Simulation summary

Task: estimate the DFT (PBEsol) result for MgTiN₂ (R3̄m, no. 166) (under an applied pressure of 1.5 GPa).
Answer: mean atomic volume 9.6 A^3/atom

Task: estimate the DFT (PBEsol) result for HfTi₃N₄ (I4/mmm, no. 139).
Answer: mean atomic volume 9.9 A^3/atom

Task: estimate the r2SCAN meta-GGA result for K2RbSc3Se6 (Cm).
Answer: mean atomic volume 26.8 A^3/atom

Q: What does PET-OMat-S+D3(BJ) (machine-learned potential) give for CZTS (I4̄, no. 82) (-4.5% axial strain in the [001] direction)?
A: The mean atomic volume is 19.4 A^3/atom.
Measurements on unstrained Cu2ZnSnS4 (I-4) find a volume of 20.02 Å³/atom (293 K, diffraction).

Task: estimate the HISS result for Zn6HgSe3Te4 (R3m).
Answer: mean atomic volume 26.8 A^3/atom

Task: estimate the DFT-LDA result for W₃Nb (Pm3̄n, no. 223).
Answer: mean atomic volume 16.2 A^3/atom

Q: What does DFT (PBEsol) give for In6AlSb7 (I-4m2)?
A: The mean atomic volume is 33.8 A^3/atom.

Task: estimate the HSE06 hybrid DFT result for dicobalt silicide (P6̄2m, no. 189).
Answer: mean atomic volume 11.2 A^3/atom
Experiment gives Co2Si (Pnma) a volume of 10.89 Å³/atom (diffraction).

Task: estimate the HSEsol result for VWRhPt (Pmmm, no. 47).
Answer: mean atomic volume 13.8 A^3/atom

Q: What does PET-OMat-S (machine-learned potential) give for Zn₆S₅Te (Cm, no. 8)?
A: The mean atomic volume is 21.7 A^3/atom.

Task: estimate the MACE-MPA-0 (machine-learned potential) result for Ca₂AgAuO₄ (C2/m, no. 12).
Answer: mean atomic volume 14.3 A^3/atom

Task: estimate the rVV10 result for Mo₂W₂Se₇S (Cm, no. 8) (-0.5% axial strain in the [001] direction).
Answer: mean atomic volume 21.0 A^3/atom